According to GGA-PBEsol, trigonal ordered Sc₀.₅In₀.₅N in #156 (-2% isotropic strain within the (0001) plane) has a second-order elastic constant C33 of 204.1 GPa, a second-order elastic constant C44 of 39.45 GPa, an energy relative to the unstrained structure of 8.294 meV per atom, a mean biaxial stress (tension positive) of -4.590 GPa, a polycrystalline Poisson's ratio ν (Hill average) of 0.363 and a polycrystalline longitudinal sound velocity of 6.347 km/s.
At the GGA-PBEsol level, rock-salt RbCl in #225 shows a Hill-averaged shear modulus G_H of 8.39 GPa, an E_VRH of 21.52 GPa, a second-order elastic constant C11 of 38.83 GPa, a second-order elastic constant C12 of 5.40 GPa and a second-order elastic constant C44 of 5.08 GPa. Experimentally, it has a shear modulus of 7.5 GPa (cubic, 293 K, polycrystal average from single-crystal data), a Young's modulus of 21 GPa (cubic, polycrystal, 293 K), a C11 of 36.589 GPa (NaCl type, single crystal, 298 K), a C12 of 6.153 GPa (NaCl type, single crystal, 298 K) and a C44 of 4.93 GPa (NaCl type, single crystal, 4.2 K).
At the GGA-PBEsol level, CaCN2 in R-3m (+1.6% biaxial strain in the (0001) plane) shows a second-order elastic constant C13 of 51.30 GPa, a second-order elastic constant C33 of 194.3 GPa, a second-order elastic constant C44 of 7.19 GPa, an energy relative to the unstrained structure of 2.223 meV per atom, a mean biaxial stress (tension positive) of 1.688 GPa and a polycrystalline Poisson's ratio ν (Hill average) of 0.369.
At the SCAN level, Li3Au in Fm-3m (-3% uniaxial strain along [001]) shows an average DOS within approximately ±0.2 eV of the Fermi level of 0.289 states/eV per atom, a Fermi-surface average of v_F of 7.992 10⁵ m/s, an energy relative to the unstrained structure of 0.449 meV per atom and a uniaxial stress (tension positive) of -0.185 GPa.
According to AM05, fluorite-type CoSi₂ has a theoretical band gap of 0.00 eV.
At the PBEsol+SOC level, rock-salt NbC in #225 shows an average DOS within approximately ±0.2 eV of the Fermi level of 0.359 states/eV per atom and a Fermi-surface average of v_F of 8.162 10⁵ m/s.
At the PET-OMat-S (machine-learned potential) level, rhombohedral KO₃Br in #160 (+3.6% biaxial strain parallel to (0001), zero out-of-plane strain) (remark: doubtful: it relaxed to a cell whose proportions differ from the given one's by over 8%) shows an energy relative to the unstrained structure of 5.919 meV per atom and a mean biaxial stress (tension positive) of 1.230 GPa.
At the GGA-PBEsol level, tetragonal Ag₃Ti in #123 shows a V/N of 16.5 Å³/atom.
According to r²SCAN, orthorhombic GaAlNAs in #25 has an average DOS within approximately ±0.2 eV of the Fermi level of 0.122 states/eV per atom, a ħω_p (directional average) of 2.149 eV and an orientationally averaged ρλ figure of merit of 52.17 10⁻¹⁶ Ω m².
According to PET-OMAD-S (machine-learned potential), KF in Fm-3m has a Hill-averaged shear modulus G_H of 17.92 GPa, an E_VRH of 45.14 GPa, a second-order elastic constant C11 of 66.08 GPa, a second-order elastic constant C12 of 13.95 GPa, a second-order elastic constant C44 of 13.88 GPa and a polycrystalline Poisson's ratio ν (Hill average) of 0.260. Experimentally, it has a shear modulus of 16 GPa, a Young's modulus of 41 GPa, a C11 of 64.8 GPa (single crystal, 300 K), a C12 of 14.9 GPa (rock salt, single crystal), a C44 of 12.52 GPa (single crystal, 300 K) and a Poisson's ratio of 0.283 (rock salt, 300 K, Hill average of single-crystal constants, ultrasonic pulse).
At the CHGNet 0.3.0 (machine-learned potential) level, rock-salt MgO (+2.25% [001]/[110] shear strain) shows an energy relative to the unstrained structure of 1.328 meV per atom and a shear component of the stress tensor of 1.953 GPa.
According to DFT-LDA, tetragonal IrNb in #123 has a second-order elastic constant C13 of 228.8 GPa, a second-order elastic constant C33 of 479.2 GPa, a second-order elastic constant C44 of 155.1 GPa, a polycrystalline Poisson's ratio ν (Hill average) of 0.321, a polycrystalline longitudinal sound velocity of 5.401 km/s and a transverse acoustic velocity v_T in polycrystalline form of 2.772 km/s.
According to PET-OMAD-S (machine-learned potential), rock-salt NaBr in #225 has a Hill-averaged shear modulus G_H of 12.31 GPa, an E_VRH of 30.83 GPa, a second-order elastic constant C11 of 44.69 GPa, a second-order elastic constant C12 of 8.74 GPa, a second-order elastic constant C44 of 9.52 GPa and a polycrystalline Poisson's ratio ν (Hill average) of 0.252. When it is measured, the shear modulus is 11.6 GPa, the Young's modulus is 28 GPa (cubic, 293 K, polycrystalline average calculated from single-crystal elastic data), the C11 is 48 GPa (4.2 K), the C12 is 10.01 GPa (300 K), the C44 is 9.7 GPa (rock-salt, single crystal, 293 K) and the Poisson's ratio is 0.264 (rock salt, 295 K, Hill average of single-crystal constants, ultrasonic pulse).
According to r²SCAN, rhombohedral LuTlS₂ in #166 has a V/N of 25.1 Å³/atom.
According to PET-OMAD-S (machine-learned potential), hcp Cd in P63/mmc (-1.5% biaxial strain in the (10-10) plane) has a V/N of 20.7 Å³/atom. Experimentally, unstrained Cd (P63/mmc) has a volume of 21.59 Å³/atom (diffraction).
According to GGA-PBE, layered RhLiO₂ in #166 has a V/N of 9.8 Å³/atom.
According to GGA-PBEsol, Ga2AlP3 in I-4m2 has a lowest zone-centre optic mode frequency (negative when imaginary) of 95.62 cm⁻¹, an average κ_L at room temperature of 46.10 W/mK, a lattice thermal conductivity perpendicular to the c axis at room temperature of 50.47 W/mK and a mean phonon thermal conductivity κ_ph at room temperature, excluding phonon-isotope scattering of 47.34 W/mK.
At the vdW-DF2 level, half-Heusler ScPdSb in F-43m shows a theoretical band gap of 0.32 eV. As measured, it has a band gap of 0.23 eV.
At the HSE06@PBE level, rutile ZnF₂ (+1% isotropic strain within the (001) plane) shows a theoretical band gap of 6.06 eV. In experiments on unstrained ZnF2 (P42/mnm), the band gap is 7.0 eV.
At the GGA-PBEsol level, rock-salt CsCl in #225 shows a polycrystalline Poisson's ratio ν (Hill average) of 0.303, a polycrystalline longitudinal sound velocity of 2.643 km/s, a transverse acoustic velocity v_T in polycrystalline form of 1.405 km/s and a Debye temperature from elastic constants of 135.4 K. In experiments on CsCl (CsCl type, Pm-3m), the longitudinal speed of sound is 2.82 km/s (286 K, Hill average from single-crystal constants, ultrasonic pulse) and the transverse speed of sound is 1.594 km/s (286 K, Hill average from single-crystal constants, ultrasonic pulse). In experiments on CsCl (Pm-3m), the Poisson's ratio is 0.27 and the Debye temperature is 175 K.
According to DFT-LDA, epsilon-ZrH₂ in #139 has an average DOS within approximately ±0.2 eV of the Fermi level of 0.189 states/eV per atom and a Fermi-surface average of v_F of 4.582 10⁵ m/s.
According to HSE06@PBE, rhombohedral HgBeS₂ in #160 has a theoretical smallest valence-to-conduction band gap at the same k-point of 1.874 eV.
According to r²SCAN, tetragonal Ti₂TaHfN₄ in #119 has a V/N of 10.4 Å³/atom.
According to GGA-PBEsol, cubic Mg₃NF₃ in #221 (-1.2% isotropic strain within the (111) plane) has a V/N of 10.5 Å³/atom. As measured, unstrained Mg3NF3 (Pm-3m) has a volume of 10.71 Å³/atom (diffraction).
According to GGA-PBE, orthorhombic BaSi in #63 has an average DOS within approximately ±0.2 eV of the Fermi level of 0.328 states/eV per atom and a Fermi-surface average of v_F of 3.276 10⁵ m/s.
According to DFT-LDA, B1 TaC (at p = 6 GPa) has an average DOS within approximately ±0.2 eV of the Fermi level of 0.296 states/eV per atom and a Fermi-surface average of v_F of 10.08 10⁵ m/s.
At the PET-MAD-S 1.6 (machine-learned potential) level, tetragonal B₂SbP in #115 shows a V/N of 14.6 Å³/atom.
At the PBEsol0 level, orthorhombic AuAgS in #63 shows a theoretical smallest valence-to-conduction band gap at the same k-point of 1.641 eV.
According to PET-OMAD-S (machine-learned potential), cubic ordered PbTe₀.₂₅Se₀.₇₅ in #221 has a ΔH_f of -0.47 eV atom⁻¹.
At the HSE06@PBE level, trigonal ZnBeS₂ in #156 (+1.5% isotropic strain within the (0001) plane) shows a theoretical band gap of 4.35 eV.
According to MS2, trigonal TiSiC₂ in #156 (under uniaxial strain of +1.5% in the [112̄0] direction) (remark: doubtful: the k-points may have missed a band edge, or a crossing of bands) has a m_e* of 0.31 m_0.
According to rigid-ion Morse (force field), rock-salt CaO in Fm-3m (+1.2% biaxial strain in the (001) plane) has an energy relative to the unstrained structure of 3.449 meV per atom and a mean biaxial stress (tension positive) of 3.261 GPa.